First-principles data

According to GGA-PBEsol, SeTeZn2 (space group Cm) has a ΔEf of -0.4 eV atom⁻¹.

At the GGA-PBEsol level, PbGe7 (space group P3m1) shows an average volume per atom of 25 Å^3/atom.

According to SevenNet-l3i5 (machine-learned potential), V2W (space group Fd-3m) has an average volume per atom of 14 Å^3/atom.

According to DFT-LDA, AuCuHgSnS4 (space group I-4) has an average volume per atom of 22 Å^3/atom.

At the PET-OMAD-S (machine-learned potential) level, rock salt NTi (space group Fm-3m) shows an average volume per atom of 9 Å^3/atom. In the lab, it shows a volume of 9.49 Å³/atom (diffraction).

According to HSE, SiIn (space group Amm2) (remark: doubtful: it relaxed to a cell whose proportions differ from the given one's by over 8%) has a ΔEf of 0.4 eV atom⁻¹.

According to r²SCAN, CGe5Si2 (space group P3m1) has a ΔEf of 0.3 eV atom⁻¹.

At the r²SCAN level, Cd4HgSeTe4 (space group I-4) (+1.2% uniaxial strain along [110]) shows a strain-induced change in total energy of 0.491 meV/atom and a uniaxial stress (+ tensile, − compressive) of 0.391 GPa.

At the PET-MAD-S 1.6 (machine-learned potential) level, GeNbP (space group P4/nmm) shows a second-order elastic constant C44 of 44.15 GPa, a ν (Hill average) of 0.283, a polycrystalline longitudinal sound velocity of 5.825 km s⁻¹, a vt (polycrystal) of 3.206 km s⁻¹ and a ΘD (elastic) of 421.6 K.

At the r²SCAN level, K2Li2SnTe4 (space group Fmm2) (+1.2% biaxial strain in the (001) plane) shows an average volume per atom of 33 Å^3/atom.

At the GGA-PBEsol level, In6Ir (space group P4/mmm) (-2% biaxial strain in the (001) plane) shows a lowest q = 0 optical phonon frequency ν_opt (minus sign if imaginary) of 19.39 cm^-1.

According to GGA-PBEsol, HfPtRhSi (space group I-4m2) (remark: doubtful: the cell is unstable against strain in DFT) has a second-order elastic constant C11 of 215.4 GPa, a second-order elastic constant C12 of 253.1 GPa, a second-order elastic constant C13 of 173.5 GPa, a second-order elastic constant C33 of 319.9 GPa and a second-order elastic constant C44 of 39.27 GPa.

At the revTPSS level, bcc Mo (+0.8% biaxial strain in the (111) plane) shows a resistivity–mean free path product in the basal plane of 6.139 10⁻¹⁶ Ω m², a bulk resistivity × MFP, c direction of 6.159 10⁻¹⁶ Ω m², a strain-induced change in total energy of 3.054 meV/atom and an average in-plane stress (σxx + σyy)/2 (tensile > 0) of 3.776 GPa.

At the r²SCAN level, Ta3VO10 (space group P1) shows a ΔEf of -2.9 eV atom⁻¹.

According to GGA-PBEsol, BrCs (space group P63/mmc) has a static εr of 6. In experiments on BrCs (CsCl type, Pm-3m), the static permittivity is 6.66.

According to HSE06+BSE, AlB2N3 (space group Cm) (at 4 GPa) has an electron–hole binding energy of the lowest direct excitonic state of 0.365 eV, a first bright exciton energy EX of 4.223 eV and a real part of the complex refractive index at 589 nm with excitonic effects of 2.305.

At the GGA-PBEsol level, BaSrHf2O6 (space group R3) (at 10 GPa) (remark: without LO-TO splitting) shows a maximum zone-center phonon frequency (no LO-TO splitting) of 715 cm^-1.

According to r²SCAN, monoclinic Ga2O3 (-2% biaxial strain in the (001) plane) has a lowest q = 0 optical phonon frequency ν_opt (minus sign if imaginary) of 111.2 cm^-1, a ⟨ε∞⟩ of 3.757 and a long-wavelength index of refraction (isotropic average) of 1.938. Experimentally, unstrained Ga2O3 (C2/m) has a refractive index of 1.88 (single crystal, at 980 nm, higher of two values). Experimentally, unstrained Ga2O3 (β, C2/m) has an electronic permittivity of 3.57.

According to SCAN+rVV10, KLiRbTe4V (space group I-4) has a theoretical lowest direct band-gap energy E_dir of 0.856 eV.

According to SOGGA, Al3LaNi (space group I4mm) has an average volume per atom of 19 Å^3/atom.

According to r²SCAN, Al4Cu3Rh (space group Im-3m) has a mean density of states in a window of roughly ±0.4 eV centred on EF of 0.216 states/eV per atom and a largest normal-mode wavenumber at the simulation cell's Brillouin-zone center of 343.1 cm^-1.

At the r2SCAN+rVV10 level, Au3Pd (space group Fmmm) shows a theoretical energy gap of 0.0 eV.

According to HSE, Ru2Pt (space group Immm) has an average volume per atom of 14 Å^3/atom.

According to MACE-MPA-0+D3(BJ) (machine-learned potential), Al2B2InN5 (space group Imm2) (+3% uniaxial strain along [001]) has an average volume per atom of 9 Å^3/atom.

At the r²SCAN level, Cu2CoCrO4 (space group C2/m) (-2.4% biaxial strain in the (001) plane) shows a magnetic moment per atom of 0.0 μ_B/atom.

At the GGA-PBEsol level, Sr2PdGa3 (space group P-6m2) shows an average volume per atom of 24 Å^3/atom.

At the r²SCAN level, HfGe2 (space group Cmcm) shows a maximum first-shell Ge–neighbour separation r_max of 2.865 Å.

According to GGA-PBEsol, Ni3In (space group Pm-3m) (-2.4% uniaxial strain along [001]) has a magnetic moment per atom of 0.2 μ_B/atom.

At the GGA-PBEsol level, YSH (space group P63/mmc) (-1% biaxial strain in the (11-20) plane) shows a lowest q = 0 optical phonon frequency ν_opt (minus sign if imaginary) of 134.4 cm^-1.

According to r2SCAN+rVV10, Ca3Tl3SeS2Cl3 (space group Cm) (-2% uniaxial strain along [100]) (remark: without LO-TO splitting) has a maximum zone-center phonon frequency (no LO-TO splitting) of 261 cm^-1.

According to GGA-PBEsol, Mg2Mn2S3Se (space group R3m) (remark: not the ground state) has an average volume per atom of 23 Å^3/atom.

According to PBEsol+DMFT, LaTaNbIr2 (space group F222) has a largest long-lived d-shell local moment in the paramagnetic state of 0.085 μ_B, an instantaneous d-shell moment (maximum over sites) of 1.718 μ_B and an effective mass enhancement of 1.024.